Simulation summary

When Rh4GeSb3 (#6) is calculated with r²SCAN, the total magnetic moment per atom is 0.00 μ_B/atom.

We ran r2SCAN+U on Sr8Y3Cu8FeNb4O32 (#44) and found that its elastic shear modulus is 62 GPa and its tensile modulus is 162 GPa.

We ran r2SCAN (on a learned potential's structures, which DFT didn't relax again where its forces were small, with any size correction from that potential's own relaxations) on CaBiO3 (R3) (remark: here with no correction for the supercell's size) and found that its interstitial Cu migration barrier along the lowest-energy path is 0.502 eV.

When ZnBeS2 (zinc beryllium sulfide) (#122) is calculated with HSE, the theoretical smallest direct band-gap energy Eg,dir is 4.15 eV.

We ran r²SCAN on ZrS3 (zirconium sulfide) (#11) and found that its electronic contribution to the dielectric constant from r2SCAN is 6.98.

We ran r²SCAN on the (031) surface plane of LaNi2PtB (lanthanum nickel platinum boride) (#74) (spin-unpolarized) and found that its surface formation energy is 1.71 J/m^2.

When orthorhombic perovskite NdScO3 is calculated with HSE (remark: 4f levels left out), the theoretical smallest direct band-gap energy Eg,dir is 6.16 eV. In experiments on NdScO3 (Pnma), the band gap is 5.52 eV (film, ellipsometry).

When the (001) surface plane of RbCuTe2 (rubidium copper telluride) (#14) is calculated with r2SCAN+rVV10, the surface formation energy is 0.25 J/m^2.

When HgGa4As4S (#8) is calculated with HSE06+D3, the theoretical smallest direct band-gap energy Eg,dir is 1.33 eV, the theoretical Eg (with SOC) is 1.25 eV, the density ρ is 5.98 g/cm3 and the energy above the convex hull of competing phases is 15 meV per atom.

When the (001) surface of PbZrO3 (Pbam) is calculated with HSE06, as a correction to r2SCAN (remark: from the mean of two faces 0.5 eV apart), the electron affinity χ calculated with HSE06 is 1.47 eV and the HSE06 ionization potential is 5.40 eV.

We ran HSE on ordered GaSb0.5P0.5 (#115) and found that its theoretical band gap is 0.86 eV.

When Y5Tl2Te2 (yttrium thallium telluride) (#64) is calculated with r²SCAN, the total magnetic moment per atom is 0.33 μ_B/atom.

When ErAl2Si2 (erbium aluminum silicide) (#164) is calculated with r²SCAN, the density ρ is 4.70 g/cm3, the energy above the convex hull of competing phases is 5 meV per atom and the DOS at EF is 0.29 per eV per atom.

We ran G0W0 from r2SCAN on NaLiGa2Si4O12 (C2) and found that its theoretical Eg^G₀W₀ is 8.03 eV.

We ran r2SCAN+U on cubic K2MnF6 and found that its V/N is 14.9 Å3/atom.

When Tm4PtGe3 (thulium platinum germanide) (#25) is calculated with r²SCAN, the V/N is 21.6 Å3/atom.